Simulation summary

compound, symmetry, case, functional, remark, result, measured
MgHgZn₂Te₄, "P-4m2, #115", -, PBEsol, -, calculated min. direct gap 0.611 eV, -
ThCr2Si2-type LaPd₂As₂, -, "(001) biaxial strain, ε = +2%", PET-OMAD-S (machine-learned potential), -, strain energy Es 7.585 meV per atom; mean in-plane stress σ∥ (positive = tensile) 3.117 GPa, -
8H-ZnS, P63mc, -1.5% biaxial strain in the (0001) plane, PBEsol, -, average volume per atom 18.8 A^3/atom, "unstrained ZnS (8-layer polytype, P63mc): volume = 19.71 Å³/atom (diffraction)"
BaSrZr2O6, P4/mmm, at 6 GPa, LDA, -, average volume per atom 13.7 A^3/atom, -
Al₃PAs₂, "P3m1, #156", -2% uniaxial deformation along [11-20], PBE, -, average volume per atom 22.4 A^3/atom, -
HfTaTi₂O₈, "Cmmm, #65", -, WC, doubtful, DOS near EF (about ±0.4 eV) 0.343 states/eV per atom; spin polarization near the Fermi level 54.92 %, -
HfMoN₂, "Imm2, #44", -, PBE, -, DOS near EF (about ±0.2 eV) 0.371 states/eV per atom, -
SnSi₇, "Amm2, #38", -, PBEsol, -, average volume per atom 21.6 A^3/atom, -